Calculated properties

cassiterite (SnO2), -3% biaxial strain in the (001) plane / PET-OMAD-S (machine-learned potential) / atomic volume: 11.7 Å3/atom; vs measured: unstrained SnO2 (P42/mnm): volume = 11.91 Å³/atom (diffraction)